DFT results

monoclinic indium gallium aluminum phosphide (In₄GaAlP₆) [Pm], -1.5% uniaxial strain along [100] by HSE06@PBE -> calculated smallest valence-to-conduction band gap at the same k-point 1.544 eV
ordered As$_{2}$Se$_{1.5}$S$_{1.5}$, 2D form, +2% uniaxial strain along a shortest lattice vector by PBE0@PBE -> calculated smallest valence-to-conduction band gap at the same k-point 3.530 eV
H$_{4}$PbSr [P4/nmm] by HSE06@PBE -> calculated smallest valence-to-conduction band gap at the same k-point 1.284 eV
InS$_{2}$Tl-III by DFT-PBEsol (remark: doubtful: the gap is so narrow that the bands may be crossed or inverted) -> calculated smallest valence-to-conduction band gap at the same k-point 1.131 eV; vs measured: InS2Tl (layered, C2/c): smallest direct gap = 2.58 eV (10 K, absorption and reflection spectroscopy)